Computed values

compound & space group & functional & result & observed \\
\hline
CdSb4Se7 & P-3m1 & r²SCAN+D4 & volume 27 Å³/atom & - \\
KScP2O7 & R3 & r2SCAN & volume 14 Å³/atom & KScP2O7 (P21/c): volume = 14.15 Å³/atom (293 K, diffraction) \\
Re4Se3S5 & P1 & r²SCAN+rVV10 & formation energy -0.6 eV/atom & - \\
PbGeO3 & R-3 & r²SCAN+rVV10 & density 7.25 g/cm³; energy above competing phases -17 meV/atom; cohesive energy 4.83 eV/atom & PbGeO3 (phase not stated): density = 6.54 g/cm³ (single crystal) \\